First-principles data

NbWMo$_{2}$S$_{8}$ (space group #156) by GFN1-xTB (tight binding) => wavenumber of the lowest-lying optical phonon at the Brillouin zone centre (negative if imaginary) 11.68 cm^-1
La$_{2}$AgZnSb$_{4}$ (space group #115), -1% biaxial strain in the (001) plane by r2SCAN meta-GGA => volume 26.4 Å^3/atom
ordered BaZr$_{0.5}$Ti$_{0.5}$O$_{3}$ (space group #123), +1.5% shear strain between [001] and [100] by DFT (PBEsol) => strain energy 0.985 meV/atom, τ 1.538 GPa
antifluorite K2Se (space group Fm-3m), +1.5% biaxial strain in the (001) plane by DFT-LDA => strain energy 1.795 meV/atom, mean biaxial stress (tension positive) 0.546 GPa
ordered Sn$_{0.25}$Si$_{0.75}$ (space group #115) by DFT (PBEsol) => elastic modulus C$_{44}$ 56.22 GPa, Voigt-Reuss-Hill Poisson ratio ν$_{VRH}$ 0.245, H$_{V}$ (empirical estimate) 7.025 GPa, longitudinal wave velocity of the polycrystalline aggregate 6.162 km s⁻¹, v$_{t}$ (polycrystal) 3.581 km s⁻¹, Debye characteristic temperature from elastic data 414.6 K
ordered Sn$_{0.5}$Ge$_{1.5}$SiN$_{4}$ (space group #6) by PBE+D3 (remark: doubtful: it includes the strain energy of another functional's geometry) => formation energy per atom -0.36 eV atom⁻¹
ordered Mg$_{0.5}$Zn$_{0.5}$TiO$_{3}$ (space group #8) by DFT (PBE) => computed E$_{g}$ 3.24 eV
LaNi$_{2}$P$_{2}$ (space group #139), -1% uniaxial strain along [110] by SCAN (remark: doubtful: it relaxed to a cell whose proportions differ from the given one's by over 8%) => volume 15.8 Å^3/atom; vs expt.: unstrained LaNi2P2 (I4/mmm): volume = 15.47 Å³/atom (diffraction)
Li2Ca2SbAs (space group Pmm2), -2.4% uniaxial strain along [100] by DFT (PBE) => largest Ca–ligand distance in the first coordination shell 3.473 Å, average transverse strain 0.348 %
yttrium tantalate (space group #115), at 4 GPa by DFT (PBE) => volumetric strain -2.300 %
ordered In$_{0.75}$Al$_{0.25}$N (space group #156) by PET-OMAD-S (machine-learned potential) => elastic modulus C$_{44}$ 47.65 GPa, Voigt-Reuss-Hill Poisson ratio ν$_{VRH}$ 0.327, H$_{V}$ (empirical estimate) 8.458 GPa, longitudinal wave velocity of the polycrystalline aggregate 5.906 km s⁻¹, v$_{t}$ (polycrystal) 2.998 km s⁻¹, Debye characteristic temperature from elastic data 412.7 K
palladium (space group #225), at 5 GPa by r2SCAN meta-GGA => DOS near E$_{F}$ (about ±0.2 eV) 2.016 states/eV per atom, average electron speed at the Fermi level 3.013 10⁵ m/s, orientationally averaged unscreened plasma frequency 7.482 eV, ρ × λ (directional average) 4.348 10⁻¹⁶ Ω m²; vs expt.: Pd (Fm-3m) at ambient pressure: plasma energy = 5.67 eV (from infrared Drude fit, optical)
NiZnO$_{2}$ (space group #1) by CHGNet 0.3.0 (machine-learned potential) (remark: doubtful: it relaxed to a cell whose proportions differ from the given one's by over 8%) => Voigt–Reuss–Hill shear modulus 23.56 GPa, Young's modulus (Voigt–Reuss–Hill average) 65.66 GPa, highest zone-center phonon frequency of the computed cell 466.1 cm^-1, Voigt-Reuss-Hill Poisson ratio ν$_{VRH}$ 0.393, longitudinal wave velocity of the polycrystalline aggregate 4.888 km s⁻¹, v$_{t}$ (polycrystal) 2.050 km s⁻¹
InGa3Al2N6 (space group Cm) by PET-MAD-S 1.6 (machine-learned potential) => K$_{0}$ 187 GPa
ZnHfO$_{3}$ (space group #161), +4.5% shear strain between [11-20] and [0001] by PBE0@PBE => computed E$_{g}$ (direct) 6.193 eV
VIrSi (space group P-62m) by DFT (PBE) => volume 14.1 Å^3/atom
Cs$_{2}$AgYCl$_{6}$ (space group #225), -2% biaxial strain in the (001) plane by DFT (PBEsol) => static k value 12.6
PtNi$_{4}$ (space group #166), +2% biaxial strain in the (0001) plane, other dimensions held by DFT (PBE) (remark: doubtful) => strain energy 13.76 meV/atom
ordered Hf$_{0.5}$Zr$_{0.5}$Cl$_{4}$ (space group #2), -3.6% biaxial strain in the (100) plane, other dimensions held by PBE+D3(BJ) => avg. NN distance r$_{NN}$ 2.378 Å, distance from chlorine to the closest atom in its first coordination shell 2.305 Å, largest Cl–ligand distance in the first coordination shell 2.665 Å
α-germanium telluride (space group #160) by PET-OMAD-S (machine-learned potential) => volume 26.1 Å^3/atom; vs expt.: GeTe (Fm-3m): volume = 26.81 Å³/atom (diffraction)
LaFeAl$_{2}$O$_{6}$ (space group #155), on the lattice of LaLuAl2O6 by r2SCAN meta-GGA => effective mass of electrons 1.67 m₀
Ba$_{2}$MgCl$_{6}$ (space group #164) by PET-MAD-S 1.6 (machine-learned potential) (remark: without LO-TO splitting) => highest-frequency Γ mode without LO–TO splitting 356 cm^-1
CsSnBrCl$_{2}$ perovskite (space group #123) by DFT (PBEsol) => formation energy per atom -1.44 eV atom⁻¹
ZrN (space group P63/mmc) by RPBE => DOS near E$_{F}$ (about ±0.2 eV) 0.371 states/eV per atom
Ag3VO4 (space group P-1), +1% biaxial strain in the (001) plane by HSE06 hybrid DFT => computed E$_{g}$ (direct) 2.455 eV
indium phosphate (space group #141) by DFT (PBEsol) => wavenumber of the lowest-lying optical phonon at the Brillouin zone centre (negative if imaginary) 100.2 cm^-1, mean clamped-ion dielectric constant 3.475, n$_{avg}$ (long-wavelength limit, mean over directions) 1.864, birefringence (n$_{e}$ − n$_{o}$) 0.072; vs expt.: InPO4 (orthorhombic, Cmcm): refractive index = 1.623 (greatest principal value)
MgHgZnO$_{3}$ (space group #156) by DFT (PBEsol) => elastic modulus C$_{44}$ 18.10 GPa
RuCo$_{2}$NiSi$_{8}$ (space group #160) by SCAN => DOS near E$_{F}$ (about ±0.4 eV) 0.301 states/eV per atom
ordered CdS$_{0.6}$Se$_{0.4}$ (space group #8), +3% biaxial strain in the (001) plane by RPBE+D3 => effective mass of electrons 0.10 m₀
CO2 (space group Ima2), -1% biaxial strain in the (010) plane by DFT (PBEsol) => computed E$_{g}$ (direct) 7.254 eV
CuPt-ordered Ga$_{0.5}$Al$_{0.5}$As, at 1 GPa by MACE-MPA-0 (machine-learned potential) => wavenumber of the lowest-lying optical phonon at the Brillouin zone centre (negative if imaginary) 71.16 cm^-1
RuGa (space group #123), at 3 GPa by DFT (PBE) => a-axis lattice constant 3.012 Å, c 3.016 Å, theoretical density 10.37 g/cc, avg. NN distance r$_{NN}$ 2.609 Å, Ru-site bond length averaged over the 12 nearest neighbours 2.744 Å